Task: estimate the DFT (r2SCAN) result for In₄CuNi₂ (R3̄m).
Answer: average volume per atom 18.7 Å3/atom

Q: What does DFT (r2SCAN) give for TaMo3Ru10Co2 (I4/mmm) (at 2.5 GPa)?
A: The electronic DOS in a window of about ±0.4 eV centered on the Fermi energy is 0.947 states/eV per atom.

Task: estimate the DFT (r2SCAN) result for Pd₃Rh₂ (R3̄m) (at a pressure of 4 GPa).
Answer: length of lattice vector a 2.724 angstrom, unit-cell edge length c 33.21 angstrom, mass density 12.26 g/cc, average distance from each atom to its closest neighbor 2.680 angstrom, shortest bond length from Rh to its first coordination sphere 2.620 angstrom and longest center-to-vertex distance in the Rh coordination polyhedron 2.724 angstrom

Task: estimate the DFT (r2SCAN) result for CaSeF₆ (C2/m).
Answer: average volume per atom 16.7 Å3/atom

Task: estimate the r2SCAN+rVV10+SOC result for ULi₄O₅ (I4/m) ((001) in-plane biaxial strain of +2.25%, no out-of-plane cell relaxation).
Answer: calculated Eg^dir 2.030 eV

Task: estimate the DFT-LDA result for WNbTi₂C₃ (Cm).
Answer: calculated bandgap energy 0.00 eV

Q: What does DFT (PBEsol) give for NiRuFe₈ (P3m1)?
A: The electronic DOS in a window of about ±0.2 eV centered on the Fermi energy is 1.238 states/eV per atom, the spin polarization P close to the Fermi level is -1.75 % and the maximum site-projected spin moment is 0.869 Bohr magnetons.

Task: estimate the CHGNet 0.3.0 (machine-learned potential) result for Ti₆O (P3̄1m) (-1% uniaxial deformation along [0001]).
Answer: average volume per atom 15.5 Å3/atom
When unstrained Ti6O (P-31m) is measured, the volume is 15.43 Å³/atom (diffraction).

Q: What does DFT (PBEsol) give for NbTlBa₂O₆ (R3̄) (+1.6% uniaxial deformation along [0001])?
A: The average volume per atom is 14.8 Å3/atom.

Q: What does hybrid DFT (HSE06) give for Al₄Mn (I4/m) (remark: doubtful)?
A: The average volume per atom is 16.1 Å3/atom.

Task: estimate the RPA@r2SCAN result for IrRhIn4 (P4/mmm).
Answer: ΔHf -0.28 eV atom⁻¹

Q: What does MACE-MPA-0 (machine-learned potential) give for Fe3Zn (I4/mmm) (remark: doubtful: it relaxed to a cell whose proportions differ from the given one's by over 8%)?
A: The lowest zone-center optical phonon frequency (negative if imaginary) is 134.8 cm⁻¹.

Task: estimate the DFT (r2SCAN) result for KVSe2O8 (C2/m).
Answer: average nearest-neighbor distance at the 4-coordinate Se site 1.658 angstrom

Q: What does BLYP give for Hg₃SnS₄ (P4̄3m) (remark: without LO-TO splitting)?
A: The highest optical phonon frequency at Γ is 221 cm⁻¹.

Q: What does DFT (PBEsol) give for Ga₂ScY₅O₂ (Amm2) (applied [010]–[100] shear of +1.5%)?
A: The electronic DOS in a window of about ±0.2 eV centered on the Fermi energy is 0.726 states/eV per atom, the strain-induced change in total energy is 0.755 meV/atom and the τ is 0.814 GPa.

Q: What does PET-OMat-S (machine-learned potential) give for Ni₇Cu₅ (P3m1)?
A: The lowest zone-center optical phonon frequency (negative if imaginary) is 31.30 cm⁻¹.

Q: What does DFT (PBEsol) give for Co₄Mn₂GeSb (P4/mmm)?
A: The mass density is 9.215 g/cc, the average distance from each atom to its closest neighbor is 2.490 angstrom, the length of lattice vector a is 4.088 angstrom, the unit-cell edge length c is 5.823 angstrom and the average nearest-neighbor distance at the 8-coordinate Sb site is 2.550 angstrom.

Task: estimate the DFT (PBEsol) result for K2CN2 (C2/m) (remark: doubtful).
Answer: hole effective mass mh* harmonically averaged over directions 2.988 mₑ

Task: estimate the DFT (PBEsol) result for Hf6CoTe2 (P-62m).
Answer: ΔHf -0.51 eV atom⁻¹

Q: What does BLYP give for Zn₃Au₄La (P4/mmm) (remark: doubtful: it includes the strain energy of another functional's geometry)?
A: The ΔHf is -0.41 eV atom⁻¹.

Task: estimate the DFT (r2SCAN) result for Pd2Ni3GeSi3 (Amm2) (+3.6% shear strain between [010] and [100]).
Answer: average distance from each atom to its closest neighbor 2.380 angstrom, shortest bond length from Ge to its first coordination sphere 2.557 angstrom and longest center-to-vertex distance in the Ge coordination polyhedron 2.817 angstrom

Task: estimate the DFT (PBEsol) result for Ga5AlP3As3 (P3m1).
Answer: calculated bandgap energy 0.86 eV

Task: estimate the DFT (PBEsol) result for Ni₃Pd₂PtMnFe (Pm) (at a pressure of 6 GPa).
Answer: magnetic moment 1.16 μB/atom

Q: What does M11 give for Cd₅CaSe₆ (C2/m)?
A: The calculated bandgap energy is 5.82 eV.

Task: estimate the HSE06+D3(BJ) result for C₉H₈BrNTe (P1̄).
Answer: calculated Eg^dir 1.760 eV and hole effective mass mh* harmonically averaged over directions 2.396 mₑ

Q: What does hybrid DFT (HSE06) give for RbLiPbF6 (P312)?
A: The ΔHf is -2.50 eV atom⁻¹.

Task: estimate the mBEEF result for PbCu₂BeSe₄ (Aem2) (remark: doubtful: it includes the strain energy of another functional's geometry).
Answer: relative energy vs. I4̄2m ordering 9.224 meV/atom

Task: estimate the MS-B86bl result for GaAgTi (P6₃/mmc).
Answer: electronic DOS in a window of about ±0.2 eV centered on the Fermi energy 0.848 states/eV per atom

Q: What does DFT (PBEsol) give for ZnAl₅Y₄ (Amm2)?
A: The electronic DOS in a window of about ±0.2 eV centered on the Fermi energy is 0.787 states/eV per atom.

Q: What does DD-r2SCANH give for ullmannite-type BiIrS (-3.6% uniaxial deformation along [001])?
A: The calculated Eg^dir is 1.514 eV.

Task: estimate the hybrid DFT (HSE06) result for Ga₃Al₃Mn₂ (C222) ((001) in-plane biaxial strain of -1.2%) (remark: doubtful).
Answer: average volume per atom 15.8 Å3/atom

Task: estimate the DFT (r2SCAN) result for Ag2PbSnO4 (P-6m2).
Answer: calculated Eg^dir 0.727 eV